[PBE0] tetragonal CeVO4 (I4_1/amd): bulk modulus B = 118 GPa [expt.: bulk modulus 125 GPa (zircon, powder, 300 K, high-pressure synchrotron XRD)]
[r²SCAN] LiN3 (C2/m): bulk modulus B = 40 GPa [expt.: bulk modulus 19.1 GPa (equation of state)]
[r2SCAN0] CuInTe2 (I-42d): bulk modulus B = 50 GPa [expt.: bulk modulus 36 GPa (chalcopyrite)]
[r2SCAN0] rock-salt RbI (Fm-3m): bulk modulus B = 11 GPa [expt.: bulk modulus 10.6 GPa (rocksalt, 293 K)]
[r2SCAN+D4] B1 Be4 (P4/nmm): bulk modulus B = 142 GPa [expt.: bulk modulus 123 GPa (298 K, adiabatic)]
[GGA-PBEsol] α-CaF2: bulk modulus B = 87 GPa [expt.: bulk modulus 82.71 GPa (single crystal)]
[PBEsol, Reuss's bound at 300 K, on the crystal relaxed again in that] La2Zr2O7 pyrochlore: bulk modulus B = 162 GPa [expt.: bulk modulus 168 GPa (powder, synchrotron XRD in a diamond anvil cell)]
[B3LYP] hexagonal La2O3 (P-3m1): bulk modulus B = 117 GPa [expt.: bulk modulus 113 GPa (A-type hexagonal)]
[PBEsol, Reuss's bound at 300 K, on the crystal relaxed again in that] chalcopyrite CuGaS2 (I-42d): bulk modulus B = 84 GPa [expt.: bulk modulus 94 GPa (chalcopyrite)]
[PBEsol, Reuss's bound at 300 K, on the crystal relaxed again in that] In1 Nb1 O4 (P2/c): bulk modulus B = 169 GPa [expt.: bulk modulus 179 GPa (powder, synchrotron X-ray diffraction under pressure)]
[vdW-DF-cx] zinc-blende AlAs (F-43m): bulk modulus B = 71 GPa [expt.: bulk modulus 77 GPa (zincblende)]
[r2SCAN+D3, Reuss's bound, as under hydrostatic pressure] BaV2O6·H2O (P2_12_12_1): bulk modulus B = 32 GPa